{"formula": "CrCo2PdN", "sg": "P4/mmm, No. 123", "case": "under uniaxial strain of +2.4% in the [001] direction", "xc": "DFT (r2SCAN)", "magnetization M [Bohr magnetons per atom]": 1.33}
{"formula": "magnesium germanium nitride", "sg": "R-3m, No. 166", "xc": "DFT (r2SCAN)", "volume [A^3/atom]": 9.4}
{"formula": "Fe5Si", "sg": "P-62m, No. 189", "case": "biaxial ε_∥ = +1%, (0001) plane", "xc": "BLYP", "magnetization M [Bohr magnetons per atom]": 1.93}
{"formula": "Fe3As", "sg": "Pm-3n, No. 223", "xc": "DFT (PBEsol)", "magnetization M [Bohr magnetons per atom]": 1.69}
{"formula": "Mg3Y4Co2", "sg": "P2/m, No. 10", "case": "under uniaxial strain of -0.75% in the [100] direction", "xc": "DFT (r2SCAN)", "a-axis lattice constant [angstrom]": 7.473, "b-axis length [angstrom]": 3.698, "lattice parameter c [angstrom]": 8.264, "crystallographic density D_x [g/cm^3]": 4.223, "average nearest-neighbour interatomic distance [angstrom]": 2.757, "shortest Y–neighbor distance in the first coordination shell [angstrom]": 2.682}
{"formula": "VTa3C3Si", "sg": "R3m, No. 160", "xc": "MACE-MPA-0 (machine-learned potential)", "remark": "without LO-TO splitting", "top zone-centre optical mode [cm⁻¹]": 617}
{"formula": "Y6As2Sb3Bi", "sg": "C2/m, No. 12", "case": "biaxial ε_∥ = -0.5%, (001) plane", "xc": "DFT (r2SCAN)", "volume [A^3/atom]": 28.2}
{"formula": "Ga2STe2", "sg": "C2/m, No. 12", "case": "shear strain of +1.2% between the [001] and [010] directions", "xc": "HSE06+D3(BJ)", "computed minimum direct energy gap [eV]": 1.646}
{"formula": "Mn2Co4SiGe", "sg": "P4/mmm, No. 123", "case": "biaxial ε_∥ = -2%, (001) plane", "xc": "DFT (r2SCAN)", "magnetization M [Bohr magnetons per atom]": 1.25}
{"formula": "AgInTeS", "sg": "I212121, No. 24", "case": "under uniaxial strain of +2% in the [100] direction", "xc": "PBEsol+D3(BJ)", "strain energy E_s [meV atom⁻¹]": 0.640, "uniaxial tensile stress (negative in compression) [GPa]": 0.406}
{"formula": "CsRb2Ag3As2", "sg": "R-3m, No. 166", "xc": "DFT (r2SCAN)", "remark": "doubtful", "harmonic mean of the directional hole effective masses [m₀]": 0.845}
{"formula": "BaPrAlO4", "sg": "Cmcm, No. 63", "xc": "N12", "computed band gap [eV]": 0.25}
{"formula": "Ga3Al3P4N2", "sg": "P3m1, No. 156", "case": "biaxial ε_∥ = -3.6%, (11-20) plane", "xc": "hybrid DFT (HSE06)", "a-axis lattice constant [angstrom]": 3.537, "lattice parameter c [angstrom]": 17.35, "crystallographic density D_x [g/cm^3]": 3.788, "average nearest-neighbour interatomic distance [angstrom]": 2.100, "shortest P–neighbor distance in the first coordination shell [angstrom]": 2.233, "maximum first-shell bond length around phosphorus [angstrom]": 2.294}
{"formula": "CaYAg2Ga4", "sg": "Amm2", "xc": "LAK", "remark": "doubtful: it includes the strain energy of another functional's geometry", "formation energy from the elements [eV atom⁻¹]": -0.37}
{"formula": "AgZr3C2", "sg": "P63/mmc, No. 194", "xc": "PET-OMat-S (machine-learned potential)", "remark": "without LO-TO splitting", "top zone-centre optical mode [cm⁻¹]": 563}
{"formula": "magnesium iron hydride", "sg": "Fm-3m, No. 225", "xc": "SCAN", "median ħω of optical transitions [eV]": 7.600}
{"formula": "Fr2AsOF5", "sg": "I4mm", "case": "-2.4% uniaxial strain along [110], other dimensions held", "xc": "DFT (r2SCAN)", "m_e* [m₀]": 0.66}
{"formula": "TlInSn2Bi2", "sg": "Cm", "xc": "DFT (r2SCAN)", "remark": "doubtful: it includes the strain energy of another functional's geometry", "formation energy from the elements [eV atom⁻¹]": 0.16}
{"formula": "In7AlSb8", "sg": "Amm2, No. 38", "xc": "hybrid DFT (HSE06)", "computed minimum direct energy gap [eV]": 0.500}
{"formula": "Ni3Pb4", "sg": "C2/m, No. 12", "xc": "DFT (r2SCAN)", "volume [A^3/atom]": 20.0}
{"formula": "InAl5As3Sb3", "sg": "P3m1, No. 156", "xc": "MS2", "computed minimum direct energy gap [eV]": 0.860}
{"formula": "Hf3Ge2", "sg": "P4/mbm, No. 127", "xc": "PET-OMAD-S (machine-learned potential)", "volume [A^3/atom]": 18.4}
{"formula": "VPt3", "sg": "Pm-3m", "case": "at 3 GPa", "xc": "v2-sregTM", "magnetization M [Bohr magnetons per atom]": 0.32, "lab value": "VPt3 (Pm-3m) at ambient pressure: saturation moment per atom 0.025 μB (4.2 K, high-field magnetization to 150 kOe)"}
{"formula": "Mg2NiLi", "sg": "Fm-3m, No. 225", "xc": "DFT (PBEsol)", "K_0 [GPa]": 57}
{"formula": "W3S2Se2Te2", "sg": "P3m1, No. 156", "case": "-3% biaxial strain in (0001), no Poisson relaxation", "xc": "vdW-DF-cx", "strain energy E_s [meV atom⁻¹]": 30.51, "mean in-plane stress σ_∥ (positive = tensile) [GPa]": -8.020}
{"formula": "Ga3Al2P4As", "sg": "R3m", "xc": "PET-MAD-S 1.6 (machine-learned potential)", "lowest optical phonon frequency at Γ (imaginary shown as negative) [cm⁻¹]": 52.86}
{"formula": "W2S3Te", "case": "2D sheet", "xc": "hybrid DFT (HSE06)", "computed minimum direct energy gap [eV]": 2.150}
{"formula": "CaCoRuGe2", "sg": "I-4m2, No. 119", "case": "under uniaxial strain of +0.8% in the [001] direction", "xc": "MACE-MPA-0 (machine-learned potential)", "strain energy E_s [meV atom⁻¹]": 0.297, "uniaxial tensile stress (negative in compression) [GPa]": 0.679}
{"formula": "PtPdSi", "sg": "Pnma, No. 62", "xc": "WC", "near-Fermi-level density of states (DOS, window half-width ≈ 0.4 eV) [states/eV per atom]": 0.185}
{"formula": "Ag3VF7", "sg": "Cm, No. 8", "xc": "DFT (r2SCAN)", "largest local magnetic moment (spin contribution) [Bohr magnetons]": 0.854}
{"formula": "Ge5Se7", "sg": "C2/m, No. 12", "xc": "r2SCAN-L", "remark": "doubtful", "near-Fermi-level density of states (DOS, window half-width ≈ 0.4 eV) [states/eV per atom]": 0.268}
{"formula": "CClN", "sg": "Pmmn, No. 59", "case": "at 4.5 GPa", "xc": "DFT (LDA)", "harmonic mean of the directional hole effective masses [m₀]": 1.608}